In the lab, undoped AlN (hexagonal, P63mc) shows a band gap of 6.28 eV (0 K). Neutral interstitial H in wurtzite AlN (space group P63mc) (supercell size: 36 atoms) was studied in GGA-PBEsol, where its theoretical widest gap near the Fermi level equals 2.083 eV and its theoretical gap between filled and empty levels equals 0.787 eV.
A Zn dopant on an Ag site in AgAuF4 (space group I4/mcm) (1 out of 4) was studied in GGA-PBE, where its theoretical widest gap near the Fermi level equals 0.742 eV and its theoretical gap between filled and empty levels equals 0.000 eV.
Within GGA-PBEsol, a B dopant on a Si site in ordered Ge0.75Si0.25 (space group P-4m2) (1 out of 8) is found to have a theoretical widest gap near the Fermi level of 0.243 eV and a theoretical gap between filled and empty levels of 0.000 eV.
A F dopant on an O site (next to 4 Sn) in ordered Sn0.5Ge0.5O (space group P4/nmm) (1 out of 16) was studied in rev-vdW-DF2, where its theoretical widest gap near the Fermi level equals 0.641 eV and its theoretical gap between filled and empty levels equals 0.000 eV.
Within HSE06, a Bi dopant on a W site (next to 3 S and 3 Se) in ordered WS0.5Se1.5 (space group P3m1) (1 out of 8) is found to have a theoretical widest gap near the Fermi level of 0.303 eV, a theoretical gap between filled and empty levels of 0.000 eV, a net spin moment of the cell of 1 μB and a largest spin moment on one atom of 0.255 μB.
Within PBE+D3(BJ), a neutral Ge vacancy (site 1 of 2) in GeSi2N4 (space group Pm) (supercell size: 28 atoms) is found to have a theoretical widest gap near the Fermi level of 2.778 eV and a theoretical gap between filled and empty levels of 0.000 eV.
In2AlGaP3As (space group Amm2) was studied in r²SCAN, where its theoretical widest gap near the Fermi level equals 1.151 eV and its theoretical gap between filled and empty levels equals 1.151 eV.
Within r2SCAN+rVV10, a neutral S self-interstitial in CdHg2S3 (space group P3m1) (supercell size: 24 atoms) is found to have a theoretical widest gap near the Fermi level of 0.635 eV and a theoretical gap between filled and empty levels of 0.635 eV.
A Ca dopant on a Ba site in Ba2HfZrO6 (space group P4/mmm) (1 out of 6) was studied in HSE06@PBE, where its theoretical widest gap near the Fermi level equals 5.278 eV and its theoretical gap between filled and empty levels equals 5.278 eV.
A neutral Zn-on-Mg antisite (site 2 of 3) in Mg6CdZnO8 (space group P4/mmm) (supercell size: 32 atoms) was studied in HSE06@PBE, where its theoretical widest gap near the Fermi level equals 2.611 eV and its theoretical gap between filled and empty levels equals 2.611 eV.
As measured, Mg0.5Zn0.5O (alloy) has a band gap of 4.5 eV (film, metastable solid solution). A Cu dopant on a Mg site (site 1 of 3) in ordered Mg0.5Zn0.5O (space group P3m1) (1 out of 9) was studied in PBEsol+U (remark: doubtful), where its theoretical widest gap near the Fermi level equals 0.897 eV.
Within HSE06@PBE, Zn7S4Se2Te (space group R3m) is found to have a theoretical widest gap near the Fermi level of 1.059 eV and a theoretical gap between filled and empty levels of 1.059 eV.
Ga substituting for Sn in rhombohedral K2Sn2O3 (space group R-3m) (1 in 8) was studied in GGA-PBE (remark: doubtful: the moment doesn't fit the electron count, so bands are partly filled on this k-mesh), where its theoretical widest gap near the Fermi level equals 0.290 eV and its theoretical gap between filled and empty levels equals 0.000 eV.
ordered Ge0.125Si0.875 (space group Amm2) was studied in GGA-PBE, where its theoretical widest gap near the Fermi level equals 0.518 eV and its theoretical gap between filled and empty levels equals 0.518 eV.
Within GGA-PBEsol, a Li dopant on a Zn site in Mg2CdZnTe4 (space group P3m1) (1 out of 4) (remark: doubtful) is found to have a theoretical widest gap near the Fermi level of 1.454 eV.
As measured, GaAs (F-43m) has a band gap of 1.5 eV (0 K). wurtzite GaAs (space group P63mc) was studied in GGA-PBEsol, where its theoretical widest gap near the Fermi level equals 0.385 eV and its theoretical gap between filled and empty levels equals 0.385 eV.
A neutral Se self-interstitial in MgAl2S2Se2 (space group I41md) (supercell size: 28 atoms) was studied in HSE06@PBE, where its theoretical widest gap near the Fermi level equals 1.847 eV and its theoretical gap between filled and empty levels equals 1.847 eV.
A neutral Bi vacancy (site 2 of 3) in ScGeBi3Te7 (space group P3m1) (36-atom cell) was studied in r2SCAN+rVV10 (remark: doubtful: the moment doesn't fit the electron count, so bands are partly filled on this k-mesh), where its theoretical widest gap near the Fermi level equals 0.774 eV and its theoretical gap between filled and empty levels equals 0.000 eV.
Within PBE0, Mo4SSeTe6 (space group Pm) is found to have a theoretical widest gap near the Fermi level of 1.554 eV and a theoretical gap between filled and empty levels of 1.554 eV.
A neutral Cs vacancy in cubic CsO4Cl (space group F-43m) (24-atom cell) was studied in r²SCAN, where its theoretical widest gap near the Fermi level equals 6.117 eV and its theoretical gap between filled and empty levels equals 0.000 eV.
Within rSCAN, ordered AlP0.5As0.5 (space group R3m) (+1.2% biaxial epitaxial strain on (0001), i.e. {111} referred to the cubic parent cell) is found to have a theoretical widest gap near the Fermi level of 1.781 eV and a theoretical gap between filled and empty levels of 1.781 eV.
A Li dopant on a Mg site in MgZnGe2O6 (space group R3) (1 out of 4) was studied in GGA-PBE, where its theoretical widest gap near the Fermi level equals 2.785 eV and its theoretical gap between filled and empty levels equals 0.000 eV.
NaLaZr2O6 (space group Imm2) was studied in PBE0, where its theoretical widest gap near the Fermi level equals 6.026 eV and its theoretical gap between filled and empty levels equals 6.026 eV.
A neutral O vacancy (site 5 of 6) in Mg4GeSiO8 (space group Ima2) (supercell size: 28 atoms) was studied in LDA, where its theoretical widest gap near the Fermi level equals 2.159 eV and its theoretical gap between filled and empty levels equals 0.718 eV.
As measured, undoped ZnS0.5Te0.5 (alloy) has a band gap of 2.36 eV. A neutral S self-interstitial in ordered ZnS0.5Te0.5 (space group R3m) (supercell size: 28 atoms) was studied in LDA, where its theoretical widest gap near the Fermi level equals 0.544 eV and its theoretical gap between filled and empty levels equals 0.544 eV.
Cd4SSeTe2 (space group Pm) was studied in HSE06, where its theoretical widest gap near the Fermi level equals 1.089 eV and its theoretical gap between filled and empty levels equals 1.089 eV.
Within GGA-PBEsol, Si3As4 (space group P31c) is found to have a theoretical widest gap near the Fermi level of 0.232 eV and a theoretical gap between filled and empty levels of 0.232 eV.
Within HSE06+D3(BJ)-ATM, In3Ga2AlAs6 (space group Cm) (remark: doubtful: the step to a band edge, which was taken from another method's bands, may not hold here) is found to have a theoretical widest gap near the Fermi level of 0.466 eV and a theoretical gap between filled and empty levels of 0.466 eV.
A neutral Cl self-interstitial in ordered Cs0.75Rb0.25Cl (space group Cmmm) (supercell size: 32 atoms) was studied in HSE03, where its theoretical widest gap near the Fermi level equals 3.481 eV, its theoretical gap between filled and empty levels equals 1.726 eV, its net spin moment of the cell equals 1 μB and its largest spin moment on one atom equals 0.420 μB.
Measurements on BiSI (Pnma) find a band gap of 1.63 eV (band-edge photoluminescence peak at room temperature). demicheleite-(I) (BiSI) (space group Pnma) was studied in r2SCAN+rVV10, where its theoretical widest gap near the Fermi level equals 2.125 eV and its theoretical gap between filled and empty levels equals 2.125 eV.
Measurements on ZnTe (F-43m) find a band gap of 2.25 eV (cubic, 300 K). sphalerite ZnTe was studied in mBJ, where its theoretical widest gap near the Fermi level equals 2.325 eV and its theoretical gap between filled and empty levels equals 2.325 eV.
Experiment gives undoped W0.5Mo0.5S2 (alloy, P63/mmc) a band gap of 1.4 eV (photoluminescence at ambient conditions). Within rev-vdW-DF2, an Al dopant on a Mo site in ordered W0.5Mo0.5S2 (space group Pmmn) (doped with 12.5% aluminum) (remark: doubtful: the moment doesn't fit the electron count, so bands are partly filled on this k-mesh) is found to have a theoretical widest gap near the Fermi level of 0.578 eV and a theoretical gap between filled and empty levels of 0.000 eV.